First-principles data

## BeGeN2 (P-42c), temperature: 300
Boltzmann equation in r2SCAN results
average κL at 300 K (BTE, r2SCAN): 71.25 W/(m K)
lowest directional κL at 300 K (r2SCAN): 68.0 W/(m K)
max/min LTC anisotropy at 300 K (DFT-r2SCAN + BTE): 1.14
mean fractional phonon linewidth at T = 300 K from r²SCAN Boltzmann transport calculations: 0.22 %

## Zr2Co2SnTe (I-42d)
DFT-HSE06 results
computed minimum vertical gap between the valence and conduction bands: 1.45 eV

## Al2Ti2GeO9 (C2/c)
DFT-r2SCAN results
r2SCAN high-frequency relative permittivity: 4.94

## PdSeS (P2_12_12_1)
vdW-DF3-opt2 results
magnetic moment per atom: 0.00 μB/atom

## YTiO3 (Pnma)
r2SCAN+U results
largest atomic magnetic moment: 0.63 μ_B
magnetic polarization J: 0.00 T
energy gain of the FM state over the most stable alternative spin configuration: -9 meV per magnetic atom
expt.: YTiO3 (phase not stated): saturation moment per atom = 0.168 μB (single crystal, 4.2 K)

## TlBa3N3 (P63/m)
DFT-r2SCAN results
formation enthalpy: -0.33 eV atom⁻¹

## BeGeAs2 (I-42d)
DFT-HSE06 results
magnetic moment per atom: 0.00 μB/atom

## Ti3VAl2N2 (P3m1)
DFT-PBEsol results
formation enthalpy: -1.18 eV atom⁻¹

## Ca4LaBiTa2O12 (P2_1)
DFT-r2SCAN results
κ_lat along the a axis at 300 K from the phonon Boltzmann equation in r2SCAN: 2.12 W/(m K)
b-axis lattice thermal conductivity at 300 K from the Boltzmann transport equation with r2SCAN: 2.12 W/(m K)
c-axis lattice thermal conductivity at 300 K from the Boltzmann transport equation with r2SCAN: 2.14 W/(m K)
thermal-conductivity-weighted median phonon mean free path at 300 K from r2SCAN BTE calculations: 37.1 nm
lattice contribution to the thermal conductivity at 300 K (directional average, single isotope per element, r2SCAN + BTE): 2.13 W/(m K)
r2SCAN BTE 4ph share of heat-carrying phonon scattering at T = 300 K: 8.3 %

## CrB-type vanadium monoboride, spin-orbit: if heavy
DFT-r2SCAN results
logarithmic average phonon frequency ω_log in r2SCAN, including any spin-orbit correction: 42.7 meV
product λ⟨ω²⟩ of EPC constant and mean square phonon frequency in r2SCAN, with any SOC correction: 497 meV²

## Hf15SiO32 (I-42m)
r2SCAN, of the electrons alone, at long wavelengths results
double refraction: 0.083
refr. index: 2.142

## InSi2P(101) surface (P2_1/m)
r2SCAN+rVV10 results
remark: may be polar
surface energy: 1.26 J m⁻²

## GeSiBr (P6_3/mmc), temperature: 300, bands: hse06, carriers: electrons, doping: 19
perturbation theory (r2SCAN) results
clamped-ion permittivity ε∞ used for AMSET transport calculations: 7.1

## Ta2V4O9 (P-3c1), u: 4.0, double counting: following, bands: r2scan, kelvin: 600, wavelength: 633
r2SCAN+DMFT at 600 K with U = 4 eV and no U on the anions results
energy gap of the paramagnetic phase in the DMFT optical-response calculation: 1.2 eV
reflectance at a wavelength of 633 nm from dynamical mean-field theory: 23 %
DMFT absorption coefficient at 633 nm: 9.0 per μm
optical absorption edge of the insulator at α = 5 μm⁻¹ from dynamical mean-field theory: 1.7 eV
α_sol (200 nm insulator film, DMFT): 56 %

## rhombohedral Bi2Te3 (R-3m)
r2SCAN+rVV10 results
shear modulus: 18 GPa
Young's modulus (Y): 45 GPa
expt.: shear modulus = 18 GPa (polycrystal, 300 K, resonant ultrasound), Young's modulus = 47 GPa (polycrystal, 300 K, resonant ultrasound)

## PbSnS3 (Pnma), carriers: electrons
HSE06 with spin-orbit coupling where it matters results
conduction-band effective mass: 0.53 mₑ

## PtPS (Pbcn)
rev-vdW-DF2 results
atomic volume: 18.8 Å^3/atom

## copper germanide (P6_3/mmc)
DFT-r2SCAN results
formation enthalpy: 0.02 eV atom⁻¹

## LuS2(001) surface (C2/m)
r2SCAN+rVV10 results
surface energy: 0.41 J m⁻²

## Y5Zn2Bi (I4/mcm)
DFT-r2SCAN results
remark: the magnetic order is undecided
magnetic moment per atom: 0.04 μB/atom

## 3R-LaCuO2, temperature: 300, grain: 50
DFT-HSE06 results
largest principal value of the lattice thermal conductivity tensor at 300 K (HSE06, phonon BTE): 25.32 W/(m K)
isotopically pure mean κL at 300 K (HSE06, BTE): 18.12 W/(m K)
relative weight of the four-phonon channel in the scattering of phonons that carry heat, from HSE06-based Boltzmann transport at 300 K: 11.9 %
thermal-conductivity-weighted median phonon mean free path at 300 K from HSE06 BTE calculations: 182.0 nm
lattice thermal conductivity along the a axis at 300 K from the Boltzmann transport equation with HSE06: 14.41 W/(m K)
lattice thermal conductivity along the b axis at 300 K from the Boltzmann transport equation with HSE06: 14.41 W/(m K)

## NiCuAl2 (Fm-3m)
DFT-r2SCAN results
magnetic moment per atom: 0.00 μB/atom

## Zr4BeSiB6 (Pmm2)
DFT-r2SCAN results
resistivity ρ at 300 K: 10.3 μΩ cm

## NaCuS(11-26) surface (R3m)
r2SCAN+rVV10 results
surface energy: 0.44 J m⁻²